AgNiAl2 (space group P-6m2)
functional: EAM (force field)
remark: doubtful: it relaxed to a cell whose proportions differ from the given one's by over 8%; without LO-TO splitting
maximum zone-center phonon frequency (no LO-TO splitting): 289 cm^-1

SbVAs2F2 (space group P-6m2, no. 187), under biaxial strain of -4.5% in the (0001) plane
functional: DFT (r2SCAN)
DOS within ~0.2 eV of E_F: 0.423 states/eV per atom

Co4MoTi (space group F-43m, no. 216)
functional: EAM (force field)
K_0: 166 GPa

Nb3WSe7Te (space group P3m1, no. 156), under biaxial strain of +0.75% in the (0001) plane
functional: r2SCAN+D3(BJ)
strain along the (0001) plane normal: -0.265 %

cubic BAs (space group F-43m)
functional: GFN1-xTB (tight binding)
K_0: 158 GPa
measured: bulk modulus = 148 GPa (zinc blende)

ZrHfSe4 (space group P-3m1, no. 164)
functional: PBE+D3(BJ)
unit cell dimension a: 3.727 Å
lattice parameter c: 12.10 Å
crystallographic density D_x: 6.680 g/cm3
mean nearest-neighbour (NN) spacing: 2.676 Å
shortest Se–X distance (X in the first shell): 2.672 Å
distance from Se to its farthest first-shell neighbor: 2.681 Å

Sn3CdO4 (space group P4mm, no. 99)
functional: PBE+D3(BJ)
volume: 17.6 A^3/atom

Ti2NiMnO6 (space group R3, no. 146)
functional: PET-OMat-S (machine-learned potential)
volume: 10.8 A^3/atom